With DFT-PBEsol, we obtain for CdInGaSe2Te2 (C2) (uniaxial strain ε = +2.4% along [001]) (remark: without LO-TO splitting) a highest phonon wavenumber at q = 0 (without LO–TO splitting) of 236 1/cm.

Calculations on Pt3Cd (Pm-3m) (+1.6% biaxial strain parallel to (001)) with DFT-r2SCAN yield a density of 17.90 g/cm^3, a mean distance to the closest neighbouring atom of 2.822 Å, a d_min(Pt–first shell) of 2.822 Å, a maximum distance from Pt to its first-shell neighbors of 2.876 Å and a perpendicular strain ε_⊥ along the (001) normal of -2.296 %.

Calculations on In2Al5As5Bi2 (R3m) with HISS+SOC (remark: doubtful: the gap is so narrow that the bands may be crossed or inverted) yield a theoretical smallest direct gap of 0.118 eV.

Calculations on Mg2LiInSe4 (Cm) with mTASK yield a theoretical smallest direct gap of 2.807 eV.

Calculations on rhombohedral Ba2BiTaO6 (-2% biaxial strain parallel to (10-10)) with GLLB-SC (remark: doubtful: the cells may differ in a second way, such as a distortion that only some of them made, so their differences needn't come from the stated change) yield a theoretical E_gap of 4.05 eV. When Ba2BiTaO6 (R-3) is measured, the band gap is 3.2 eV (film, 40 nm, optical absorption).

With optB88-vdW, we obtain for Y2MoO2 (I4/mmm) (remark: not the ground state) a N(E) within ~0.2 eV of E_F of 0.468 states/eV per atom and a largest atomic spin magnetic moment of 2.837 Bohr magnetons.

With DFT-r2SCAN, we obtain for K2ZrWO6 (Fm-3m) a theoretical smallest direct gap of 2.318 eV.

With DFT-r2SCAN, we obtain for HfW2MoSi4 (Pm) a λ of 0.538 and a 300 K electron mean free path of 3.689 nm.

With DFT-PBEsol, we obtain for Ba2Ag2S2Se (C2/m) (-1.5% biaxial strain parallel to (001)) (remark: without LO-TO splitting) a highest phonon wavenumber at q = 0 (without LO–TO splitting) of 267 1/cm.

Calculations on AgCu2Al (I-4m2) with OFR2 (remark: doubtful: it includes the strain energy of another functional's geometry) yield a formation energy from the elements of -0.08 eV per atom.

Calculations on Pb4CdSTe4 (R3m) with PET-OMat-S (machine-learned potential) yield a volume of 32.3 A^3/atom.

Calculations on Ca3IrC4 (C2/m) with MACE-MPA-0 (machine-learned potential) yield a bulk modulus of 77 GPa.